Simulation summary

PBEsol predicts that CaY₂CrO₆ in #148 (under biaxial strain of -1% in the (0001) plane) has a density of states within about 0.2 eV of the Fermi level of 0.560 states/eV per atom, a spin polarisation near the Fermi level of 100 %, a largest spin moment on one atom of 1.854 μB, an energy relative to the unstrained cell of 2.964 meV/atom and a mean in-plane stress, positive in tension of -3.619 GPa.
MACE-MPA-0 (machine-learned potential) predicts that a two-dimensional crystal of SbVSe₄ (uniaxial strain of -0.8% in the sheet plane, transverse to the shortest primitive vector) has an energy relative to the unstrained cell of 0.354 meV/atom and a uniaxial stress, positive in tension of -0.345 N/m.
r²SCAN gives BiP3Se2Te4 in Imm2 (at 6 GPa) a density of states within about 0.2 eV of the Fermi level of 0.492 states/eV per atom.
PET-OMAD-S (machine-learned potential) predicts that In₂GaPSb₂ in #119 (uniaxial [001] strain of +2%, laterally clamped) has a lowest optical phonon at the zone centre (negative if imaginary) of 47.10 cm⁻¹.
PBEsol gives WAl₄ in #8 (+0.5% uniaxial deformation along [001]) a volume of 15.9 Å³ per atom.
PBE predicts that YCrO3 in R-3c (-0.5% biaxial strain in the (0001) plane) has a lattice constant a of 5.443 Å, a lattice constant c of 12.89 Å, a density of 5.692 g/cm³, a mean distance to the nearest neighbour of 2.019 Å, a shortest distance from Y to its first shell of neighbours of 2.215 Å and a longest distance from Y to its first shell of neighbours of 2.215 Å. In the lab, unstrained YCrO3 (Pnma) shows a density of 5780 kg/m³.
PBE gives PbCaTi₂O₆ in #123 (at 3 GPa) a volume of 11.9 Å³ per atom.
PBEsol predicts that CuGaTe₂ in #141 has a transverse speed of sound in a polycrystal of 2.111 km/s and an elastic Debye temperature of 251.0 K. Experimentally, CuGaTe2 (I-42d) has a transverse speed of sound of 2.12 km/s (by ultrasonic pulses). Experimentally, CuGaTe2 (chalcopyrite, I-42d) has a Debye temperature of 183 K.
optB88-vdW predicts that ordered Hf₀.₂₅Ti₀.₇₅O₂ in #12 (applied [100]–[010] shear of +2.25%) has a hole mass (harmonic mean over directions) of 2.494 m_e, an energy relative to the unstrained cell of 1.991 meV/atom and a shear stress of 2.550 GPa.
GFN1-xTB (tight binding) predicts that 4H-SiC in P63mc (at 10 GPa) (remark: without LO-TO splitting) has a highest zone-center phonon of 809 cm⁻¹. Experimentally, SiC (3-layer polytype, F-43m) at ambient pressure has a highest zone-centre phonon of 795 cm⁻¹ (Raman).
PET-OMat-S (machine-learned potential) predicts that a two-dimensional crystal of HfMoS₄ (biaxial in-plane strain ε = +0.75%) has an energy relative to the unstrained cell of 1.375 meV/atom and a mean in-plane stress, positive in tension of 0.896 N/m.
PBEsol predicts that Pb₂BiVO₆ in #123 (remark: not the ground state) has a lattice constant a of 4.157 Å, a lattice constant c of 8.117 Å, a density of 9.120 g/cm³, a mean distance to the nearest neighbour of 2.116 Å, a shortest distance from V to its first shell of neighbours of 1.788 Å and a longest distance from V to its first shell of neighbours of 1.788 Å.
PBEsol predicts that CsGaRe₂O₆ in #123 (applied [100]–[001] shear of +1.12%) (remark: doubtful: the run may have ended in a false, metastable or unconverged electronic or spin state) has a magnetic moment of 0.01 μB per atom.
PET-OMat-S (machine-learned potential) predicts that Al₂Ru in #225 has a bulk modulus of 128 GPa.
LAK predicts that ordered PbGe₀.₅Si₂.₅ in #8 (remark: doubtful: it includes the strain energy of another functional's geometry) has a formation energy of 0.34 eV per atom.
PBEsol predicts that YSc₂InN₄ in #119 (-3% uniaxial deformation along [001]) has an energy relative to the unstrained cell of 11.47 meV/atom and a uniaxial stress, positive in tension of -10.24 GPa.